1. monoclinic Sn₃S₄Se₂ (No. 12), uniaxial strain ∥ [010]: -4.5%: PET-MAD-S 1.6+D3(BJ) (machine-learned potential) volume per atom 23.6 Å³/atom
2. triclinic CuAgZnSiSTe₃ (No. 1), +0.8% (001) biaxial strain: MACE-MPA-0 (machine-learned potential) volume per atom 26.8 Å³/atom
3. orthorhombic Nb₂Pd (No. 69), -0.5% (100) biaxial strain: PBEsol volume per atom 16.4 Å³/atom
4. tetragonal Ga₂Se₃ (digallium triselenide) (No. 109): HSE06 volume per atom 28.4 Å³/atom [experiment: Ga2Se3 (Cc): volume = 24.56 Å³/atom (diffraction)]
5. orthorhombic Ge₃Si (No. 51), +3% (010) biaxial strain: Tersoff (force field) volume per atom 22.9 Å³/atom
6. MgAg2SiS4 (I-42m): HSE06 volume per atom 21.8 Å³/atom
7. Zr4Ti3NbGe4 (I-42m): vdW-DF2 volume per atom 19.4 Å³/atom
8. zinc-blende ZnS, -1% (110) biaxial strain: MS-PBEl volume per atom 19.9 Å³/atom [experiment: unstrained ZnS (F-43m): volume = 20.51 Å³/atom (diffraction)]
9. cubic TiOsTe (No. 216): BLYP volume per atom 20.7 Å³/atom
10. orthorhombic KLi₂Bi (No. 59): MS2 volume per atom 28.7 Å³/atom
11. trigonal Ti₆O (No. 162), uniaxial strain ∥ [11-20]: -1%: HISS volume per atom 14.8 Å³/atom [experiment: unstrained Ti6O (P-31m): volume = 15.43 Å³/atom (diffraction)]
12. orthorhombic CuAsS (No. 31): PBEsol volume per atom 16.7 Å³/atom [experiment: CuAsS (Pnma): volume = 19.37 Å³/atom (diffraction)]
13. rhombohedral Sb₄Al₄NAs₇ (No. 160): r2SCAN volume per atom 25.7 Å³/atom
14. rhombohedral Al₅PAs₄ (No. 160): PET-OMAD-S+D3(BJ) (machine-learned potential) volume per atom 21.8 Å³/atom
15. tetragonal Mo₂Si (No. 140): optPBE-vdW volume per atom 14.8 Å³/atom
16. tetragonal MgTaIr₂ (No. 123): LAK volume per atom 16.0 Å³/atom